In experiments on GaAlO3 (alloy, R-3c), the band gap is 6.45 eV (film, XPS energy-loss onset). DFT (PBE) gives GaAlO3 (space group No. 8) a theoretical band gap Eg of 3.21 eV.
MACE-MPA-0 (machine-learned potential) predicts that Fe3GaC (space group Pm-3m) has a shear modulus (VRH average) of 105.4 GPa, a modulus of elasticity (Hill average) of 273.1 GPa, an elastic stiffness c11 of 402.5 GPa, an elastic stiffness c12 of 132.2 GPa, an elastic stiffness c44 of 89.21 GPa and a Poisson's ratio (Voigt–Reuss–Hill average) of 0.295.
DFT (r2SCAN) gives G-phase Ti6Ni16Ge7 (+1.2% (110) biaxial strain) an electronic DOS in a window of about ±0.4 eV centered on the Fermi energy of 0.657 states/eV per atom.
DFT (r2SCAN) predicts that rock-salt hafnium carbide (space group No. 225) (+2% (001) biaxial strain) has a softest optical mode frequency at q = 0 (negative if unstable) of 359.6 cm-1.